DFT results

Calculations on rock-salt NaBr in Fm-3m with PET-OMAD-S (machine-learned potential) yield a V/N of 26.1 Å^3/atom. When it is measured, the volume is 26.64 Å³/atom (diffraction).
With PET-OMAD-S (machine-learned potential), we obtain for wurtzite zinc telluride in P63mc, hexagonal (at p = 4.5 GPa) a V/N of 25.9 Å^3/atom. As measured, ZnTe (P63mc) at ambient pressure has a volume of 27.59 Å³/atom (diffraction).
Calculations on V2MoB6 in R-3m with DFT (PBE) yield a V/N of 8.2 Å^3/atom.
Calculations on Ge2 S1 Te1 in R3m, rhombohedral ((0001)-plane biaxial strain: +1.5%) with rev-vdW-DF2 yield a V/N of 24.1 Å^3/atom.
With DFT (PBEsol), we obtain for alpha-Ti in P63/mmc a V/N of 16.6 Å^3/atom. Experimentally, it has a volume of 17.66 Å³/atom (diffraction).
Calculations on zirconium silicon selenide in P4/nmm, tetragonal with PET-OMAD-S (machine-learned potential) yield a V/N of 18.0 Å^3/atom. Measurements on it find a volume of 18.30 Å³/atom (diffraction).
Calculations on L12 TiPd3 in Pm-3m, cubic with DFT (r2SCAN) yield a V/N of 14.7 Å^3/atom. As measured, it has a volume of 13.94 Å³/atom (diffraction).
Calculations on rock-salt CaO in Fm-3m (at 10 GPa) with PBE+D3(BJ) yield a V/N of 12.7 Å^3/atom. In the lab, CaO (Fm-3m) at ambient pressure shows a volume of 13.92 Å³/atom (298 K, diffraction).